Computed values

PbC (space group R-3m, no. 166)
functional: SCAN
electronic density of states near the Fermi level (within about 0.2 eV): 0.334 states/eV per atom
avg. Fermi velocity v_F: 7.861 10⁵ m/s

Ag2InAl3 (space group Fmm2)
functional: PBEsol
electronic density of states near the Fermi level (within about 0.2 eV): 0.379 states/eV per atom

Li2NbOsO6 (space group R3), -2.4% biaxial strain in the (0001) plane
functional: PBE+rVV10L
electronic density of states near the Fermi level (within about 0.2 eV): 0.613 states/eV per atom

HgAg3 (space group Pm-3m)
functional: PBE+SOC
electronic density of states near the Fermi level (within about 0.2 eV): 0.288 states/eV per atom
avg. Fermi velocity v_F: 11.42 10⁵ m/s

L21 TmAu2In
functional: PBE+U
electronic density of states near the Fermi level (within about 0.2 eV): 2.238 states/eV per atom
avg. Fermi velocity v_F: 1.985 10⁵ m/s
spin polarization near the Fermi level: -80.19 %
maximum spin magnetic moment on a single atom: 1.422 Bohr magnetons

C15 YIr2 (space group Fd-3m, no. 227), -1.5% biaxial strain parallel to (001)
functional: vdW-DF
electronic density of states near the Fermi level (within about 0.2 eV): 0.559 states/eV per atom

MnSTe (space group P-6m2, no. 187)
functional: rev-vdW-DF2
electronic density of states near the Fermi level (within about 0.2 eV): 0.642 states/eV per atom
spin polarization near the Fermi level: 58.94 %
maximum spin magnetic moment on a single atom: 1.724 Bohr magnetons

Fe2Si (space group P63/mmc), on the lattice of Fe2Ge
functional: PBEsol
electronic density of states near the Fermi level (within about 0.2 eV): 0.980 states/eV per atom
spin polarization near the Fermi level: -41.34 %
maximum spin magnetic moment on a single atom: 2.188 Bohr magnetons

ordered Ga0.5Al0.5Bi (space group P3m1, no. 156), +3% biaxial strain parallel to (0001)
functional: PBE
electronic density of states near the Fermi level (within about 0.2 eV): 0.064 states/eV per atom

rock-salt TiN (space group Fm-3m), -0.5% uniaxial strain along [110]
functional: r2SCAN
electronic density of states near the Fermi level (within about 0.2 eV): 0.412 states/eV per atom
avg. Fermi velocity v_F: 7.209 10⁵ m/s
E(ε) − E(0): 0.376 meV per atom
tension-positive uniaxial stress: -2.361 GPa

CsCl-type TiAu
functional: LDA
electronic density of states near the Fermi level (within about 0.2 eV): 1.740 states/eV per atom
avg. Fermi velocity v_F: 2.680 10⁵ m/s
maximum spin magnetic moment on a single atom: 0.000 Bohr magnetons
measured: TiAu (orthorhombic Pmma): ordered moment 0.15 μB (for Ti, neutron diffraction)

FeBN2 (space group P-3m1, no. 164), at 4 GPa
functional: LDA
electronic density of states near the Fermi level (within about 0.2 eV): 0.456 states/eV per atom

rhombohedral Sb, -2% biaxial strain parallel to (10-10)
functional: vdW-DF-C09
remark: doubtful
electronic density of states near the Fermi level (within about 0.2 eV): 0.083 states/eV per atom

Ga2AlPSb2 (space group P3m1, no. 156), +2.25% biaxial strain parallel to (0001)
functional: PBEsol+SOC
electronic density of states near the Fermi level (within about 0.2 eV): 0.049 states/eV per atom

SrCd2O3 (space group Cmmm, no. 65), using the SrMn2O3 cell parameters
functional: PBE
electronic density of states near the Fermi level (within about 0.2 eV): 0.207 states/eV per atom

ZrVN2 (space group R-3m, no. 166)
functional: r2SCAN
electronic density of states near the Fermi level (within about 0.2 eV): 0.488 states/eV per atom
avg. Fermi velocity v_F: 4.259 10⁵ m/s

Re3C (space group Cmcm, no. 63), at 6 GPa
functional: LDA (VWN)
electronic density of states near the Fermi level (within about 0.2 eV): 0.293 states/eV per atom

RuCo2PtAl4 (space group Cmmm, no. 65), -1% biaxial strain parallel to (001)
functional: LDA
electronic density of states near the Fermi level (within about 0.2 eV): 0.334 states/eV per atom
E(ε) − E(0): 2.302 meV per atom
mean in-plane stress (negative in compression): -3.358 GPa

MnFeCo (space group P3m1, no. 156), uniaxially strained by +0.8% along [11-20]
functional: vdW-DF-cx
electronic density of states near the Fermi level (within about 0.2 eV): 1.401 states/eV per atom
avg. Fermi velocity v_F: 2.867 10⁵ m/s
spin polarization near the Fermi level: -2.30 %
maximum spin magnetic moment on a single atom: 0.663 Bohr magnetons

BaSrIrO4 (space group I4mm, no. 107), -1.2% biaxial strain parallel to (001)
functional: LDA
electronic density of states near the Fermi level (within about 0.2 eV): 0.505 states/eV per atom

orthorhombic PtGe, +0.5% biaxial strain parallel to (001)
functional: PBEsol
electronic density of states near the Fermi level (within about 0.2 eV): 0.250 states/eV per atom
E(ε) − E(0): 0.567 meV per atom
mean in-plane stress (negative in compression): 1.158 GPa

CdO (space group P4/nmm, no. 129)
functional: PBEsol
remark: doubtful
electronic density of states near the Fermi level (within about 0.2 eV): 0.131 states/eV per atom

Sr2NbWO6 (space group P4/m, no. 83)
functional: r2SCAN+rVV10
electronic density of states near the Fermi level (within about 0.2 eV): 0.242 states/eV per atom

beta-FeB (space group Pnma), spins alternating (010) planes
functional: PBE
electronic density of states near the Fermi level (within about 0.2 eV): 0.844 states/eV per atom
maximum spin magnetic moment on a single atom: 1.051 Bohr magnetons
measured: FeB (Pnma): ordered moment 1.1 μB (for Fe, 4 K, magnetisation)